Simulation summary

When CoPt2RuSi4 [Pm, No. 6] (at a pressure of 3 GPa) is calculated with r²SCAN, the volume per atom is 13.6 Å3/atom. When titanium (Ti) [Im-3m, No. 229] is calculated with GGA-PBEsol, the density of electronic states g(E) within roughly 0.2 eV on either side of the Fermi level is 2.151 states/eV per atom and the ⟨vF⟩ is 3.120 10⁵ m/s. We ran r²SCAN on TiMoC2 [Pmm2, No. 25] and found that its density of electronic states g(E) within roughly 0.2 eV on either side of the Fermi level is 0.749 states/eV per atom and its ⟨vF⟩ is 2.758 10⁵ m/s. We ran LDA on Mn6AgZnN2 [P4/mmm, No. 123] (uniaxially strained by +2% along [110]) and found that its a-axis lattice constant is 3.745 Å, its lattice constant c is 7.522 Å, its density is 8.361 g/cm³, its average nearest-neighbor distance ⟨dNN⟩ is 2.017 Å, its shortest bond length from Mn to its first coordination sphere is 1.865 Å and its d_max from Mn to its first coordination shell is 1.896 Å. We ran PBE+U on FeNi2F9 [P-3m1, No. 164] and found that its volume per atom is 14.0 Å3/atom. We ran SevenNet-l3i5 (machine-learned potential) on CdMnO2 [R-3m, No. 166] and found that its C44 is 42.35 GPa, its ν_VRH is 0.333, its polycrystalline longitudinal sound velocity is 5.190 km s⁻¹, its isotropic aggregate VS is 2.598 km s⁻¹ and its elastic-constant Debye temperature TD is 373.8 K. We ran rev-vdW-DF2 on SbBN2 [P3m1, No. 156] and found that its E_form is 0.35 eV atom⁻¹. When NaCl-type sodium iodide (at a pressure of 1.5 GPa) is calculated with GW (G0W0 from PBE), the calculated bandgap is 5.75 eV. Measurements on NaI (Fm-3m) at ambient pressure find a band gap of 5.89 eV. We ran r²SCAN on Cs4CdNi3F12 [R-3m, No. 166] ((0001) plane strained biaxially by +1.2%) and found that its a-axis lattice constant is 6.279 Å, its lattice constant c is 29.70 Å, its density is 5.148 g/cm³, its average nearest-neighbor distance ⟨dNN⟩ is 2.243 Å, its shortest bond length from Cd to its first coordination sphere is 2.266 Å and its d_max from Cd to its first coordination shell is 2.266 Å. When unstrained Cs4CdNi3F12 (R-3m) is measured, a = 6.21, c = 30 Å (diffraction). We ran GGA-PBE on Li4H3O3I [P21/m] and found that its volume per atom is 13.8 Å3/atom. We ran GGA-PBEsol on NaAlSi [P4/nmm, No. 129] ((001) plane strained biaxially by +0.75%) (remark: without LO-TO splitting) and found that its top zone-centre optical mode is 393 cm-1. When InGa6AlN8 [Pm, No. 6] is calculated with r²SCAN, the volume per atom is 11.7 Å3/atom. We ran GGA-PBE on AlGa5P6 [Cm, No. 8] ((100) plane strained biaxially by +2%) and found that its a-axis lattice constant is 6.708 Å, its lattice parameter b is 11.91 Å, its lattice constant c is 6.877 Å, its density is 3.611 g/cm³, its average nearest-neighbor distance ⟨dNN⟩ is 2.386 Å and its shortest bond length from P to its first coordination sphere is 2.381 Å. When Li2TaNbO6 [R-3, No. 148] (at a pressure of 2.5 GPa) is calculated with PET-OMat-S (machine-learned potential), the volume per atom is 10.8 Å3/atom. When chalcopyrite ZnGeAs2 [I-42d] (+3% biaxial strain in the (001) plane) is calculated with GGA-PBEsol, the volume per atom is 23.1 Å3/atom. When unstrained ZnGeAs2 (I-42d) is measured, the volume is 22.40 Å³/atom (diffraction). We ran GGA-PBEsol on TiSiO4 [Cmmm] and found that its volume per atom is 9.1 Å3/atom.